1. Ag$_2$Au$_2$Sn (space group P3m1): MS0 volume 20 Å³/atom
2. C$_6$H$_3$I$_3$ (space group P2$_1$2$_1$2$_1$): r²SCAN (remark: doubtful) hole mass (harmonic mean over directions) 1.916 m_e
3. ordered Sn$_{0.75}$Ge$_{0.25}$ (space group I$\bar{4}$2d): GAM calculated band gap 0.0 eV
4. LaMn$_2$GeSi (space group I4mm), ferromagnetic configuration: GGA-PBEsol volume 17 Å³/atom
5. TiS$_2$ (titanium disulfide) (space group C2/m): vdW-DF2 formation energy -1.3 eV/atom [measured: TiS2 (P-3m1): formation enthalpy -426.9 kJ/mol (powder, combustion calorimetry)]
6. chalcopyrite MgSiP2 (space group I-42d), -4.5% uniaxial strain along [110], other dimensions held: HSE calculated band gap 2.0 eV [measured: unstrained MgSiP2 (chalcopyrite, I-42d): band gap 2.34 eV (UV-vis-NIR transmittance)]
7. Fe$_2$Au$_5$Si (space group Pbam): HSE (remark: not the ground state) density of states within about 0.4 eV of the Fermi level 0.302 states/eV per atom, spin polarisation near the Fermi level -22.68 %, largest spin moment on one atom 3.330 μB
8. AgCu (space group P4/mmm), -1% uniaxial strain along [100]: MN12-SX density of states within about 0.2 eV of the Fermi level 0.231 states/eV per atom
9. Pb2HfNbO6 (space group P4/mmm, tetragonal), ordering with P4/mmm symmetry, 33% of pairs unlike: LDA (remark: doubtful: it includes the strain energy of another functional's geometry) energy relative to the Fm-3m order -4.797 meV/atom
10. Li$_8$Sn (space group I4/mmm): PET-OMAD-S (machine-learned potential) formation energy -0.2 eV/atom
11. In2TeSe (space group P-6m2): r²SCAN+D3(BJ) formation energy -0.5 eV/atom
12. ScIr$_2$Al (space group Fm$\bar{3}$m): HSE density of states within about 0.2 eV of the Fermi level 0.035 states/eV per atom